CoPW [Pnma, orthorhombic], (010)-oriented surface, 3.8 Å thick | DFT (LDA) | DOS within ~0.2 eV of EF 1.067 states/eV per atom
BiCl₄Tl [Cmmm, orthorhombic], (010)-oriented surface, 15.2 Å thick | DFT-PBEsol | ionization energy 6.34 eV
SnTe₂Zn [R3m, rhombohedral] | PBE+D3(BJ) | unit cell dimension a 4.260 Å | c 24.44 Å | calculated density 5.698 g/cc | average nearest-neighbor distance 2.706 Å | average spacing between neighboring layers 8.146 Å
MoP₃TaW [P3m1, trigonal], neutral molybdenum antisite on the tungsten site, relative to the pure elements, supercell of 24 atoms | DFT (LDA) | formation energy -0.47 eV
marcasite-type RuSb2 [Pnnm], (100) surface, 15.0 Å film | DFT-HSE06 (remark: doubtful: the step to a band edge, which was taken from another method's bands, may not hold here) | calculated energy band gap 0.00 eV; vs expt.: bulk RuSb2 (orthorhombic marcasite-type, Pnnm): band gap 0.29 eV (single crystal, electrical resistivity)
TiCuSb [P63/mmc], (11-20) surface, 9.0 Å film | WC (remark: doubtful: it includes the strain energy of another functional's geometry) | surface formation energy 0.98 J/m2
Mg3ZnSe3Te [P1] | DFT (LDA) | average volume per atom 26.0 Å^3/atom
Mo₃ReTe₈ [Pmm2, orthorhombic] | optB86b-vdW (remark: doubtful: it includes the strain energy of another functional's geometry) | formation energy from the elements -0.15 eV per atom
O₆Si₂Ti [C222, orthorhombic] | DFT-PBEsol | unit cell dimension a 5.154 Å | cell length b 9.428 Å | c 5.822 Å
Na2MgSiO4 [Pc] | revPBE+D3 (remark: doubtful: it includes the strain energy of another functional's geometry) | formation energy from the elements -2.46 eV per atom
Al₄CuRu [R3̄m, rhombohedral], (112̄0)-oriented surface, 4.1 Å thick | DFT-PBE (remark: doubtful: it includes the strain energy of another functional's geometry) | surface formation energy 1.38 J/m2
ordered Ge₁.₅Si₁.₅N₄ [Pm, monoclinic], bismuth on the germanium site (site 3 of 3), 1 out of 6 | revPBE+D3(BJ) (remark: doubtful: it includes the strain energy of another functional's geometry) | energy of substitution 5.47 eV
ordered Sn₀.₅Ge₀.₂₅Si₀.₂₅, thin (010)-oriented layer, roughly 8 angstroms thick, using the ordered phase's crystallographic axes, outermost germanium atoms replaced by lead | DFT (LDA) | DOS within ~0.2 eV of EF 0.466 states/eV per atom
Al₄MgO₈Zn [F4̄3m, cubic] | DFT-PBEsol | mean electronic dielectric constant ε∞ 3.272 | orientationally averaged refractive index in the long-wavelength limit 1.809 | double refraction (ne − no) 0.000
FTeY [R3̄m, rhombohedral], (112̄0)-oriented surface, 6.1 Å thick | DFT-PBEsol | conduction band minimum below the vacuum level 3.45 eV
AgAl₂Ni [C2/m, monoclinic] | EAM (force field) (remark: doubtful: it relaxed to a cell whose proportions differ from the given one's by over 8%) | average volume per atom 15.5 Å^3/atom
Fe2CoNi [P4/mmm], (110) surface, 6.1 Å film | DFT-PBEsol | DOS within ~0.2 eV of EF 0.909 states/eV per atom | spin polarization near the Fermi level -60.48 % | largest atomic spin magnetic moment 2.877 μB
BrFPb [P4/nmm, tetragonal], sulfur on the bromine site, 1 out of 8 | DFT-PBEsol | unit cell dimension a 4.123 Å | c 7.560 Å | mean dopant–neighbour distance over the 13 closest atoms 3.344 Å | change in cell volume per atom -0.825 %
orthorhombic CKNS | HSE06@PBE | calculated energy band gap 5.26 eV
InO₃Sc [R3c, rhombohedral], (112̄0)-oriented surface, 5.4 Å thick | DFT-r2SCAN | ionization energy 6.17 eV
ordered Ga₀.₇₅Al₀.₂₅As [P1, triclinic], neutral arsenic antisite on the gallium site (site 2 of 3), 32-atom supercell under +1% (001) biaxial strain ({311} of the parent cubic lattice) | HSE06@PBE | calculated largest Eg near the Fermi energy 0.788 eV | calculated electronic gap between occupied and empty levels 0.788 eV; vs expt.: Ga0.75Al0.25As (alloy, F-43m): band gap 1.81 eV (film, 300 K, direct, reflectivity)
AuLiSn₂ [P3̄m1, trigonal] | PET-OMAD-S (machine-learned potential) (remark: without LO-TO splitting) | maximum zone-center phonon frequency (no LO-TO splitting) 385 cm-1
CrF2 [P21/c], (001) surface, 11.8 Å film | DFT-HSE06 | ionization energy 4.89 eV
As₅Ga₃In₃P [Pmm2, orthorhombic], neutral arsenic-site vacancy (site 2 of 3), relative to the pure elements, supercell of 24 atoms | DFT-r2SCAN | formation energy 2.95 eV
CdMg₂O₅Zn₂ [Cm, monoclinic], neutral zinc-site vacancy (site 1 of 2), periodic cell with 30 atoms | DFT-PBEsol | net spin magnetic moment per cell 2 μB | largest atomic spin magnetic moment 0.279 μB
AlGe₂Si₁₃ [P1, triclinic], dopants on nearby sites | DFT-r2SCAN | unit cell dimension a 8.669 Å | cell length b 8.688 Å | c 10.25 Å | shortest Al···Al pair distance d_min 2.859 Å
La2ZnTiO6 [R-3] | DFT-HSE06 | calculated largest Eg near the Fermi energy 4.828 eV | calculated electronic gap between occupied and empty levels 4.828 eV; vs expt.: La2ZnTiO6 (P21/c): band gap 3.9 eV (powder, diffuse reflectance)
Bi3Se4, S substituting for Se (3-fold site) in a sheet, 1 in 16 | DFT (LDA) (remark: doubtful) | WF 4.73 eV
AlInO₃ [R3c, rhombohedral], (112̄0)-oriented surface, 5.2 Å thick | DFT-HSE06 | conduction band minimum below the vacuum level 4.41 eV
Ru2GeSi [P21], (001) surface, 4.8 Å film | DFT-r2SCAN | calculated energy band gap 0.00 eV; vs expt.: bulk RuSi0.5Ge0.5 (alloy, P213): band gap 0.2 eV (electrical transport)
GeSb₂SeTe₃ [R3m, rhombohedral] | DFT (LDA) | calculated energy band gap 0.19 eV
ordered Sn₀.₂₅Si₀.₂₅Ge₀.₅ [R3m, rhombohedral], neutral germanium antisite on the silicon site (site 1 of 2), relative to the pure elements, supercell of 32 atoms | PET-OMat-S (machine-learned potential) | formation energy -0.16 eV